Calculated properties

PET-OMat-S+D3(BJ) (machine-learned potential) predicts that WMo3S8 [Imm2] (-1% biaxial strain in the (010) plane) has a volume per atom of 17.3 A^3/atom.
rigid-ion Morse (force field) predicts that GeSi3O8 [No. 5] (+1% (001) biaxial strain) has a volume per atom of 14.9 A^3/atom.
MACE-MPA-0 (machine-learned potential) gives LaThRu6B4 [P6/mmm] (-2% biaxial strain in the (10-10) plane) a volume per atom of 13.6 A^3/atom.
EAM (force field) predicts that W3Cu2Al4 [No. 21] has a volume per atom of 16.1 A^3/atom.
rev-vdW-DF2 predicts that PdMoTe4 [No. 164] (at p = 1.5 GPa) has a volume per atom of 24.6 A^3/atom.
GGA-PBEsol gives TiOF (titanium(III) oxyfluoride) [No. 166] (+0.5% (0001) biaxial strain) a volume per atom of 9.9 A^3/atom.
GGA-PBE predicts that ScPb2TaO6 [No. 25] (uniaxially strained by -3% along [100]) has a volume per atom of 14.5 A^3/atom.
MACE-MPA-0 (machine-learned potential) gives Mg2Co3O5 [No. 44] a volume per atom of 12.2 A^3/atom.
GGA-PBE gives shandite Ni3Sn2S2 a volume per atom of 16.8 A^3/atom. When Ni3Sn2S2 (R-3m) is measured, the volume is 16.19 Å³/atom (diffraction).
MACE-MPA-0 (machine-learned potential) predicts that ilmenite cadmium metastannate (-1.5% (0001) biaxial strain) has a volume per atom of 13.3 A^3/atom.
PW91 predicts that cubic perovskite lead metastannate has a volume per atom of 13.9 A^3/atom. As measured, PbSnO3 (Fd-3m) has a volume of 15.39 Å³/atom (diffraction).
bond-order (force field) predicts that CdZnTe2 [No. 160] (-3% (0001) biaxial strain) has a volume per atom of 29.5 A^3/atom.
GGA-PBE predicts that Ta2V2Ni2C [No. 119] has a volume per atom of 12.9 A^3/atom.
CHGNet 0.3.0 (machine-learned potential) gives ZnAg3 [Pm-3m] a volume per atom of 17.2 A^3/atom.
GGA-PBE gives SrMn2As2 [No. 164] (+1.6% (0001) biaxial strain) a volume per atom of 23.0 A^3/atom.
PBE+U predicts that Gd11Pd4Zn9 [Cmmm] has a volume per atom of 23.0 A^3/atom.